Tm5Co4Si14 (P21/c): calculated and measured properties

### Volume
| source | value | notes |
|---|---|---|
| expt. | 15.85 Å³/atom | 293 K, diffraction |
| DFT (r2SCAN) | 15.67 Å³/atom | calculated |